revPBE run on lead mercury oxide (PbHgO2) in Pmma (remark: doubtful: it relaxed to a cell whose proportions differ from the given one's by over 8%) finished: formation enthalpy = -0.59 eV/atom
MACE-MPA-0 (machine-learned potential) run on gold indium selenide (AuInSe2) in P3m1 finished: formation enthalpy = -0.28 eV/atom
DFT (PBEsol) run on NbTiN2 in R3m finished: formation enthalpy = -1.24 eV/atom
DFT (PBEsol) run on Ba3PSb in Pmm2 finished: formation enthalpy = -0.79 eV/atom
DFT (PBE) run on sodium lithium iridium oxide (NaLiIr2O4) in P2/m finished: formation enthalpy = -0.98 eV/atom
DFT-LDA run on SnSi5Ge6 in Pm (remark: doubtful: it includes the strain energy of another functional's geometry) finished: formation enthalpy = 0.06 eV/atom
DFT (PBE) run on SnTe2 in Fd-3m (remark: doubtful: it includes the strain energy of another functional's geometry) finished: formation enthalpy = -0.06 eV/atom
r2SCAN meta-GGA run on SiC in R3m (remark: doubtful: it includes the strain energy of another functional's geometry) finished: formation enthalpy = 0.21 eV/atom [observed: SiC (cubic, beta, F-43m): formation enthalpy = -65.3 kJ/mol (298.15 K)]
SevenNet-l3i5 (machine-learned potential) run on NiPt intermetallic in Pm-3m finished: formation enthalpy = -0.03 eV/atom [observed: NiPt (P4/mmm): formation enthalpy = -19 kJ/mol (298 K, calorimetry)]
DFT (PBEsol) run on Pb3SSeTe in I4mm finished: formation enthalpy = -0.44 eV/atom
r2SCAN meta-GGA run on post-perovskite CaRuO3 finished: formation enthalpy = -2.04 eV/atom
PET-OMat-S (machine-learned potential) run on platinum copper silicide (Pt3Cu3Si2) in Pmmm finished: formation enthalpy = -0.29 eV/atom
SevenNet-l3i5 (machine-learned potential) run on Al2Mo intermetallic in P-3m1 finished: formation enthalpy = -0.22 eV/atom
MACE-MPA-0 (machine-learned potential) run on NbTi2Si6 in C222 finished: formation enthalpy = -0.57 eV/atom
SevenNet-0 (machine-learned potential) run on SnGeO2 in P4/nmm (remark: doubtful: it includes the strain energy of another functional's geometry) finished: formation enthalpy = -1.20 eV/atom
DFT (PBEsol) run on strontium tin hafnium oxide (SrSnHf2O6) in P4/mmm (remark: doubtful) finished: formation enthalpy = -2.90 eV/atom